Simulation summary

Sr₂OsGaO₆ (Fm3̄m) / r2SCAN (remark: not the ground state) / V/N: 12.0 A^3/atom
alpha-Si₃N₄, +2.4% strain applied along the [0001] axis / HSE06@PBE / calculated VBM–CBM gap: 6.29 eV [expt.: unstrained Si3N4 (P31c): optical gap = 5.6 eV (powder, diffuse reflectance edge)]
Ga3AlN4 (P3m1), +2% biaxial strain in the (0001) plane / PBEsol / V/N: 11.5 A^3/atom
TaZn₂ (Fd3̄m) / PBE / V/N: 14.9 A^3/atom
CdMnBi2 (P4/nmm) / MACE-MPA-0 (machine-learned potential) / V/N: 25.1 A^3/atom
Na₃YF₆ (Fm3̄m) / SCAN / calculated VBM–CBM gap: 6.05 eV
Ba₂ZnTeO₆ (Fm3̄m) / PET-OMat-S (machine-learned potential) / V/N: 14.1 A^3/atom
ordered Ge₀.₅Si₁.₅C₃ (R3m), under 4 GPa pressure / rev-vdW-DF2 / lattice constant a: 2.796 Å / unit-cell parameter c: 43.50 Å / D_calc: 3.873 g/cm³ / mean nearest-neighbour distance: 1.736 Å / d_min(Si–first shell): 1.807 Å / largest Si–ligand distance in the first coordination shell: 2.369 Å
ordered Ga₀.₅In₀.₅As₀.₅Sb₀.₅ (P3m1) / PBEsol / D_calc: 5.572 g/cm³ / mean nearest-neighbour distance: 2.554 Å / lattice constant a: 4.301 Å / unit-cell parameter c: 7.092 Å / average distance from the In site to its 4 nearest neighbors: 2.686 Å
Lu4Ni9As5 (R-3m) / PBE / calculated k-mesh bandgap (can be wider than the actual bandgap, values under 0.1 eV given as 0): 0.00 eV
Ag₂Au₇Sn₃ (P3m1) / MACE-MPA-0 (machine-learned potential) / V/N: 19.8 A^3/atom
ordered Ta₀.₂Nb₀.₈N (Amm2), +1.6% (001) biaxial strain, out-of-plane dimension fixed / PBEsol / mean density of states in a window of roughly ±0.2 eV centred on E_F: 0.098 states/eV per atom / E_strain: 13.57 meV per atom / average in-plane stress (σ_xx + σ_yy)/2 (tensile > 0): 12.78 GPa
Mo2STe3 (Imm2), +0.5% biaxial strain in the (010) plane / HSE06 / calculated minimum direct band gap: 0.924 eV
NaSb (P6₃/mmc), initially wurtzite / PBE / mean density of states in a window of roughly ±0.2 eV centred on E_F: 0.752 states/eV per atom / relative energy vs. the P21/c polymorph: 634.0 meV per atom
beta-BiI, +1% strain applied along the [100] axis / LDA / calculated minimum direct band gap: 0.485 eV [expt.: BiI (C2/m): band gap = 0.14 eV (ARPES on cleaved)]
B2 LuAu (Pm-3m), +3% biaxial strain in the (001) plane, other dimensions held / SevenNet-0 (machine-learned potential) / E_strain: 22.42 meV per atom / average in-plane stress (σ_xx + σ_yy)/2 (tensile > 0): 5.072 GPa